Computed values

formula, space group, system, functional, V/N [Å3/atom], experimental value
chalcopyrite copper indium ditelluride, -, -, PET-OMat-S (machine-learned potential), 31, volume 29.33 Å³/atom (diffraction)
cubic aluminium nitride, No. 216, +0.75% uniaxial strain along [111], r2SCAN meta-GGA, 10, unstrained AlN (P63mc): volume 10.43 Å³/atom (diffraction)